## Ag₂Ga₂SeS₃(111̄) slab (space group C2, #5)
r²SCAN+rVV10 results
surface formation energy: 0.56 J/m^2

## NbGa₁₅Bi₈P₈ (space group C2, #5)
r²SCAN+rVV10 results
maximum local magnetic moment: 1.05 Bohr magnetons
saturation magnetisation μ_0M_s: 0.00 T
E(lowest non-FM order) − E(FM): -6 meV per magnetic atom

## Bi₅PS₆(201̄) slab (space group C2/m, #12)
DFT (r2SCAN) results
remark: perhaps lowered by a distortion
surface formation energy: 0.48 J/m^2

## Cu5Ga9Se16 (space group P-4m2), (112) surface
DFT (r2SCAN) results
surface formation energy: 0.46 J/m^2

## LaAg2Cd (space group Fm-3m), (331) surface
DFT (r2SCAN) results
surface formation energy: 0.88 J/m^2

## Zr2Cu2In (space group P4/mbm), no spin
DFT (r2SCAN) results
volumetric mass density: 7.85 g/cc
cohesive energy (E_coh): 4.64 eV/atom
DOS at EF: 0.629 per eV per atom

## MnIr2 (space group Cm)
DFT (r2SCAN) results
net magnetic moment μ: 0.00 μB per atom

## SrCa4O5 (space group C2/m), (31-2) surface
DFT (r2SCAN) results
cation-site NH₃ adsorption energy: -0.53 eV

## ScAsO₃ (space group R3m, #160)
DFT (r2SCAN) results
shear modulus of elasticity: 33 GPa
elastic modulus (E): 88 GPa

## SmTiGe (space group I4/mmm, #139)
DFT (r2SCAN) results
volume per atom: 22.1 Å³/atom
measured: volume = 21.49 Å³/atom (diffraction)

## Hf3Ta2Ge3 (space group P63/mcm), (10-10) surface
the study of adsorption in HSE06+D4 (starting from r²SCAN's structures) results
H* adsorption energy ΔE_ads (hybrid DFT, HSE06+D4): -1.461 eV

## rhombohedral cuprous ferrite
r²SCAN+U results
volume per atom: 11.5 Å³/atom
measured: volume = 11.41 Å³/atom (diffraction)